Computed values

## Ge<sub>2</sub>Te<sub>3</sub> (space group P-3m1), (01-11) slab
r2SCAN+rVV10 results
surface formation energy: 0.34 J/m^2

## InHf4N3 (space group P63/mmc)
Meep, on r2SCAN results
wire-grid polarizer extinction ratio at 365 nm: 19.8 dB
wire-grid transmittance T at λ = 365 nm: 63 %

## half-Heusler TiPdSn (space group F-43m), (311) slab
r²SCAN results
remark: may be polar
surface formation energy: 1.66 J/m^2

## Ag<sub>2</sub>HgGeTeSe<sub>3</sub> (space group P1)
HSE results
calculated E<sub>g</sub>^dir: 1.07 eV

## Ag3AuTe2 (space group I4132)
r²SCAN results
ρ<sub>calc</sub>: 8.98 g cm⁻³
energy relative to competing phases: 1 meV/atom
cohesive energy of the solid: 2.86 eV atom⁻¹
experiment: density 8.92 g/cm³ (petzite)

## Ta<sub>2</sub>NbB<sub>2</sub> (space group P4/mbm)
r²SCAN results
bulk elastic modulus: 264 GPa

## Y10Sn3Te3 (space group P-62m)
r2SCAN, from the optical spectrum results
ω<sub>p</sub>,intra: 2.18 eV

## TaNb<sub>2</sub>VTe<sub>8</sub> (space group P-3m1)
r²SCAN results
volume: 28.4 Å³ per atom

## ScCu<sub>4</sub>Si<sub>2</sub> (space group P4<sub>2</sub>/mnm)
r²SCAN results
elastic shear modulus: 62 GPa
elastic modulus (E): 162 GPa

## ZnGaAsS (space group R3m)
r²SCAN results
BTE-calculated LTC along the a axis at 300 K using r2SCAN: 20.43 W/m-K
lattice contribution to the thermal conductivity along b at 300 K (Boltzmann transport, r2SCAN meta-GGA): 20.43 W/m-K
lattice thermal conductivity κ<sub>L</sub> in the c direction at 300 K from the phonon BTE with the r2SCAN functional: 20.00 W/m-K
phonon MFP at 50% of cumulative κ<sub>L</sub> at 300 K from the Boltzmann transport equation with r2SCAN: 197.8 nm
κ<sub>L</sub> (avg., isotopically pure, 300 K, r2SCAN-BTE): 20.85 W/m-K
four-phonon scattering rate of heat-carrying phonons normalized to their total rate at 300 K (Boltzmann equation, r2SCAN functional): 9.8 %

## Ba<sub>2</sub>AlV<sub>2</sub>F<sub>11</sub> (space group P3<sub>2</sub>)
r2SCAN+U, with HSE06's ε∞ results
highest phonon frequency at Γ with the non-analytical term correction: 724 cm^-1

## Mg<sub>6</sub>Cu<sub>16</sub>Si<sub>7</sub> (space group Fm-3m)
r2SCAN, at 300 K with vibrations results
r2SCAN volume at 300 K including vibrational effects: 13.62 Å³ per atom
experiment: volume 13.63 Å³/atom (diffraction)

## ordered Ba<sub>0.8</sub>Sr<sub>0.2</sub>O (space group I4/m)
r2SCANh results
heat of formation: -2.79 eV atom⁻¹

## DySbTe<sub>3</sub> (space group R3m)
HSE06+D3 results
heat of formation: -0.86 eV atom⁻¹

## Sb<sub>2</sub>Te<sub>2</sub>S (space group R-3m)
an independent-particle absorption spectrum (r2SCAN+rVV10, shifted to G0W0's gap) results
independent-particle birefringence Δn in the long-wavelength limit: 0.599
polarization anisotropy of the absorption onset: 0.15 eV
independent-particle refractive index in the long-wavelength limit: 4.98
ε<sub>∞</sub> (IPA): 24.81
theoretical maximum solar cell efficiency for a film 100 nm thick: 9.5 %
calculated energy of the absorption threshold above the fundamental gap: 0.37 eV

## Sc5N4 (space group R-3m)
r2SCAN, Reuss's bound at 300 K results
r2SCAN Reuss-averaged bulk modulus at 300 K: 146.9 GPa

## Sr2SnO4 (space group P42/ncm)
HSE06, of the electrons alone, at long wavelengths results
n<sub>max</sub> − n<sub>min</sub>: 0.001
index of refraction: 1.868

## cubic Laves phase NbCo<sub>2</sub>
r²SCAN results
maximum magnetic moment on an individual atom: 1.60 Bohr magnetons
saturation magnetization: 1.00 T
absolute value of the spin polarization at E<sub>F</sub>: 4 %
energetic preference for ferromagnetism over the lowest-lying alternative ordering: 67 meV per magnetic atom

## Pd8In2As (space group P4/mmm)
r²SCAN results
magnetic moment per atom: 0.00 μB per atom

## AsTe (space group Fm-3m)
r²SCAN results
magnetic moment per atom: 0.00 μB per atom

## NaMn<sub>3</sub>(CO<sub>3</sub>)<sub>4</sub> (space group P-1), temperature: 300
r2SCAN+U results
remark: without scattering by spins
phonon thermal conductivity κ<sub>ph</sub> in the direction where it is highest, from the Boltzmann equation with r2SCAN+U at 300 K: 4.39 W/m-K
orientation-averaged κ<sub>ph</sub> at 300 K with all elements monoisotopic (Boltzmann transport, r2SCAN with a Hubbard U correction): 3.62 W/m-K
BTE-calculated LTC along the a axis at 300 K using r2SCAN+U: 3.85 W/m-K
b-axis lattice thermal conductivity κ<sub>l</sub> at T = 300 K from Boltzmann transport theory at the r²SCAN+U level: 4.22 W/m-K
phonon thermal conductivity in the c direction at 300 K from the BTE with r2SCAN+U force constants: 3.36 W/m-K

## ScInTe3 (space group Pnma), temperature: 300, grain: 20
r²SCAN results
lattice thermal conductivity κ<sub>L</sub> in the c direction at 300 K from the phonon BTE with the r2SCAN functional: 0.95 W/m-K

## HfTe<sub>3</sub> (space group P2<sub>1</sub>/m)
G₀W₀@r2SCAN results
τ<sub>e</sub> at 2 eV (G₀W₀): 16.3 fs
single-shot GW inelastic MFP of excited electrons at 2 eV: 6.1 nm
single-shot GW inelastic MFP of excited electrons at 5 eV: 1.1 nm
G0W0 hole lifetime at 2 eV: 7.3 fs
G0W0 hole inelastic mean free path at 2 eV: 2.7 nm

## cubic SrSi<sub>2</sub>
r²SCAN results
bulk elastic modulus: 64 GPa
experiment: bulk modulus 50.3 GPa (SrSi2 type)